compound  space group  case  expt.  method  remark  result
hexagonal YbCuGe  P63/mmc  -  -  PBEsol  doubtful  formation energy -0.60 eV/atom
hexagonal Ba5Mg6  P-6m2  -  -  PET-OMat-S (machine-learned potential)  -  incompressibility 15 GPa
tetragonal RbLiSe  P4/nmm  -2.4% uniaxial deformation along [100]  -  rev-vdW-DF2  -  E_strained − E_unstrained 1.885 meV per atom; uniaxial stress σ (positive in tension) -0.965 GPa
NbSnS2Se2  R3m  at 3 GPa  -  PBEsol+DMFT  -  largest long-lived d-shell local moment in the paramagnetic state 0.299 Bohr magnetons; maximum equal-time d-shell moment 1.709 Bohr magnetons; quasiparticle mass enhancement factor m*/mb 1.167
tetragonal MnF2 (manganous fluoride)  I4/mmm  -  -  PBEsol+DMFT  -  largest long-lived d-shell local moment in the paramagnetic state 4.929 Bohr magnetons; maximum equal-time d-shell moment 4.936 Bohr magnetons
Sc3RuIr2Al3  P-62m  -1.2% uniaxial strain along [0001]  -  r2SCAN  -  a 7.357 angstrom; length of lattice vector c 3.193 angstrom; ρ_calc 7.780 g/cc; avg. NN distance rNN 2.664 angstrom; min. Sc–1NN distance 2.775 angstrom; maximum distance from Sc to its first-shell neighbors 3.193 angstrom
TaNbN2  Pm  Pm order with 33% unlike pairs  -  PBEsol  -  formation energy -1.37 eV/atom
trigonal PdNi2InSb  P3m1  -  -  MACE-MPA-0 (machine-learned potential)  -  formation energy -0.26 eV/atom
tetragonal Pu2Rh2In  P4/mbm  +4.5% shear, axes [110] and [001]  -  PBEsol  -  N(E) within ~0.2 eV of EF 2.694 states/eV per atom; spin polarization P close to the Fermi level 82.53 %; maximum spin magnetic moment on a single atom 4.571 Bohr magnetons; E_strained − E_unstrained 4.225 meV per atom; stress in shear 1.530 GPa
Ta5MoSi8  Amm2  -  -  PET-OMAD-S (machine-learned potential)  -  mean atomic volume 14.8 Å³ per atom
tetragonal PbCd4Se5  I4/mmm  -  -  HSE06  doubtful: it includes the strain energy of another functional's geometry  formation energy -0.58 eV/atom
tetragonal MgRh4CoGa2  P4/mmm  +3.6% shear, axes [001] and [110]  -  HSE06  -  magnetic moment 0.40 μB/atom
orthorhombic Nb11Ru  Immm  -  -  PBEsol  -  mean atomic volume 17.0 Å³ per atom
monoclinic In2AlF6  C2/m  -  -  r2SCAN  -  real part of the complex refractive index at 193 nm 1.700; extinction coefficient at 193 nm 1.049
monoclinic Sc4PSeS2  P2/m  under biaxial strain of -1% in the (100) plane  -  r2SCAN  -  N(E) within ~0.2 eV of EF 0.422 states/eV per atom; E_strained − E_unstrained 2.082 meV per atom; direction-averaged in-plane stress σip (positive for tension) -1.666 GPa
RbCaClBr2  Cmcm  on the lattice of KCaClBr2  -  TASK  -  calculated minimum direct energy gap 6.729 eV
triclinic C4H4Cl2  P-1  -  -  rVV10  doubtful  hole effective mass (harmonic mean over directions) 3.183 m_e
hexagonal Sn2ZnN  P63/mmc  with the lattice vectors of Ti2ZnN  -  PET-OMat-S (machine-learned potential)  -  C44 74.12 GPa; Poisson's ratio νH in the Hill approximation 0.409; isotropic aggregate VP 5.883 km s⁻¹; transverse elastic wave velocity in the polycrystal 2.305 km s⁻¹; Debye temperature ΘD from the average sound velocity 328.6 K
Ba2Ag6In  P-3m1  -  -  WC  -  mean atomic volume 23.9 Å³ per atom
orthorhombic MgZr3Ir2NiIn2  Amm2  -  -  SevenNet-0 (machine-learned potential)  -  Voigt–Reuss–Hill shear modulus 20.98 GPa; modulus of elasticity (Hill average) 59.37 GPa; Poisson's ratio νH in the Hill approximation 0.415; isotropic aggregate VP 3.906 km s⁻¹; transverse elastic wave velocity in the polycrystal 1.488 km s⁻¹; Debye temperature ΘD from the average sound velocity 188.6 K
C20H10N4O2  P-1  at 3 GPa  -  r2SCAN+D3(BJ)  -  a 3.468 angstrom; length of lattice vector b 6.356 angstrom; length of lattice vector c 14.37 angstrom; ρ_calc 1.794 g/cc; avg. NN distance rNN 1.168 angstrom; min. H–1NN distance 1.031 angstrom
RuIrAg3Al5  Cm  on the lattice of RuIrCu3Al5  -  PBEsol  -  calculated Eg 0.00 eV
Zr2Sn2S5Se3  P3m1  -  -  TPSSh  -  calculated minimum direct energy gap 1.891 eV
wurtzite zinc monosulfide  -  -  volume 19.81 Å³/atom (diffraction)  PBEsol  -  mean atomic volume 19.3 Å³ per atom